According to DFT-LDA, ordered Mg₀.₅Zn₀.₅Se₀.₂₅Te₀.₇₅ [P4̄m2] has a cell volume per atom of 28.0 Å³ per atom.
According to r²SCAN, Hf₂VRu [P4/mmm] (remark: not the ground state) has a DOS within ~0.2 eV of EF of 0.529 states/eV per atom, an average electron speed at the Fermi level of 3.149 10⁵ m/s, a spin polarization P close to the Fermi level of -60.86 %, a maximum spin magnetic moment on a single atom of 2.204 Bohr magnetons, a Drude ħω_p (rms average over x, y and z) of 3.616 eV and an intraband plasma energy for polarisation parallel to the basal plane of 3.774 eV.
At the GGA-PBEsol level, LiBiOSe [P4/nmm] shows a cell volume per atom of 17.4 Å³ per atom.
At the GFN1-xTB (tight binding) level, 2H-NbS₂ (+2.4% biaxial strain parallel to (0001)) (remark: doubtful: it relaxed to a cell whose proportions differ from the given one's by over 8%; without LO-TO splitting) shows a highest phonon wavenumber at q = 0 (without LO–TO splitting) of 324 1/cm. In the lab, unstrained NbS2 (3-layer polytype, R3m) shows a highest zone-centre phonon of 450 cm⁻¹ (Raman spectroscopy).
According to DFT-LDA, Pb4S3Se [Pmmm] has a cell volume per atom of 25.7 Å³ per atom.
At the PET-OMat-S (machine-learned potential) level, ordered Ga₀.₅Al₀.₅Sb₀.₇₅As₀.₂₅ [Pmm2] (remark: without LO-TO splitting) shows a highest phonon wavenumber at q = 0 (without LO–TO splitting) of 336 1/cm.
According to Stillinger-Weber (force field), ordered Cd₀.₄Hg₀.₄Zn₀.₂S [Cm] (remark: without LO-TO splitting) has a highest phonon wavenumber at q = 0 (without LO–TO splitting) of 426 1/cm.
At the r²SCAN+rVV10 level, wurtzite CdTe [P6₃mc] shows a cell volume per atom of 34.6 Å³ per atom. Measurements on CdTe (F-43m) find a volume of 34.01 Å³/atom (diffraction).